Computed values

[PET-OMAD-S (machine-learned potential)] hexagonal SrAu2 (P6/mmm), ε_biax = -0.5% in the (0001) plane: lowest zone-center optical phonon frequency (negative if imaginary) = 58.00 cm⁻¹
[DFT-PBEsol] tetragonal ordered In0.6Al0.4P (I-4m2), ε_biax = +2% in the (001) plane: calculated minimum direct energy gap = 1.163 eV [experiment: In0.6Al0.4P (alloy, P63mc): band gap 2.23 eV (nanostructure, 300 K, photoluminescence)]
[PET-OMAD-S+D3(BJ) (machine-learned potential)] rhombohedral ordered Sc0.5In0.5N (R-3m), (0001) in-plane biaxial strain of +1%, no out-of-plane cell relaxation: strain energy per atom = 3.536 meV/atom, average of the two in-plane principal stresses (tension taken as positive) = 4.753 GPa
[HSE06@PBE] WMoO6, sheet, +1.6% biaxial strain in its plane (remark: doubtful): electron affinity χ = 6.12 eV
[HSE06@PBE] trigonal HfSn3S7Se (P3m1), at 6 gigapascals: calculated band gap E_g = 1.10 eV
[DFT-PBEsol] trigonal ordered Ga0.5Al0.5N (P3m1), ε_biax = -1% in the (0001) plane: strain along the (0001) plane normal = 0.509 %
[DFT-PBEsol] w-boron nitride, uniaxially strained by +1% along [11-20]: cell length a = 2.546 angstrom, lattice parameter c = 4.203 angstrom, crystallographic density D_x = 3.473 g/cm^3, average distance from each atom to its closest neighbor = 1.560 angstrom, shortest B–neighbor distance in the first coordination shell = 1.560 angstrom, maximum distance from B to its first-shell neighbors = 1.574 angstrom [experiment: unstrained BN (wurtzite, P63mc): a = 2.553, c = 4.228 Å (XRD), density 3.48 g/cm³ (300 K)]
[PET-MAD-S 1.6 (machine-learned potential)] orthorhombic ordered W1.5Mo1.5BP (Amm2): ΔH_f = -0.23 eV atom⁻¹
[DFT-PBE] trigonal MgCuZn4O6 (P3m1), ε_biax = +3% in the (0001) plane: strain along the (0001) plane normal = -3.371 %
[optB88-vdW] orthorhombic ordered Sn1.5Ge0.5C (Imm2): average volume per atom = 20.9 Å^3/atom
[DFT (LDA)] monoclinic ordered Ge1.5Si1.5N4 (Pm), ε_biax = +0.8% in the (010) plane: calculated band gap E_g = 3.19 eV
[DFT-PBE] cubic CrVF6Cl2 (Fm-3m): net magnetic moment μ = 0.30 Bohr magnetons per atom
[PW91] trigonal ordered Si0.5Sn0.5 (P-3m1): average volume per atom = 27.5 Å^3/atom
[DFT-PBE] Ga5As3Sb2 (Cm), -0.75% biaxial strain in the (001) plane: strain energy per atom = 1.087 meV/atom, average of the two in-plane principal stresses (tension taken as positive) = -0.824 GPa
[r2SCAN+rVV10] monoclinic TiSSe (P2/m) (remark: doubtful: it includes the strain energy of another functional's geometry): ΔH_f = -1.45 eV atom⁻¹
[DFT-PBE] tetragonal BaFe2PSb (I4mm), in the unit cell of BaFe2PAs: near-Fermi-level density of states (DOS, window half-width ≈ 0.2 eV) = 0.639 states/eV per atom
[DFT-r2SCAN] tetragonal WVN2 (P4/mmm), in the unit cell of ZrVN2 (remark: doubtful): spin polarization near E_F = 9.61 %, largest atomic spin magnetic moment = 2.027 μB
[DFT-PBE] trigonal ordered Cd0.375Hg0.625S (P3m1): ΔH_f = -0.56 eV atom⁻¹
[rev-vdW-DF2] orthorhombic AlBN2 (Amm2), at 3 gigapascals (remark: doubtful): electron effective mass m* = 0.67 m_0
[rev-vdW-DF2] trigonal HfSSe (P3m1), ε_biax = +3% in the (0001) plane: calculated band gap E_g = 0.93 eV
[DFT-r2SCAN] trigonal ordered In0.5Al0.5P0.5As0.5 (P3m1) (remark: doubtful: it includes the strain energy of another functional's geometry): ΔH_f = -0.50 eV atom⁻¹
[PET-OMAD-S+D3(BJ) (machine-learned potential)] monoclinic ordered Sc0.6Ga0.4N (C2/m), ε_biax = -0.75% in the (100) plane: average volume per atom = 10.2 Å^3/atom
[DFT-PBE] monoclinic IrAl4 (C2/m), at 10 gigapascals: average volume per atom = 14.2 Å^3/atom
[revPBE] YAl2N3 (P3m1): average volume per atom = 13.2 Å^3/atom
[PET-OMat-S (machine-learned potential)] orthorhombic iron distannide (Fmmm): average volume per atom = 19.2 Å^3/atom [experiment: FeSn2 (I4/mcm): volume 18.97 Å³/atom (diffraction)]
[DFT-PBEsol] monoclinic ordered YSc0.5In0.5N2 (P2/m) (remark: doubtful): low-frequency dielectric constant = 62.8
[PBE+U] monoclinic Ba3Al2ZrO8 (Cm), in the unit cell of Ba3Al2TiO8: electron effective mass m* = 0.81 m_0
[DFT (LDA)] zinc-blende GaN (F-43m): average volume per atom = 11.2 Å^3/atom [experiment: GaN (P63mc): volume 11.52 Å³/atom (diffraction)]
[DFT-r2SCAN] orthorhombic diniobium pentoxide (Pbam), ε_biax = -0.75% in the (001) plane: average volume per atom = 16.9 Å^3/atom [experiment: unstrained Nb2O5 (C2/c): volume 11.91 Å³/atom (diffraction)]
[DFT-PBEsol] hexagonal La5Pb3Cl (P6_3/mcm): lowest zone-center optical phonon frequency (negative if imaginary) = 33.41 cm⁻¹
[DFT-PBE] cubic Sr2TaSnO6 (Fm-3m): near-Fermi-level density of states (DOS, window half-width ≈ 0.2 eV) = 0.199 states/eV per atom
[PBEsol+SOC] L12 TiRh3 (remark: doubtful): mean magnitude of the group velocity on the Fermi surface = 3.908 10⁵ m/s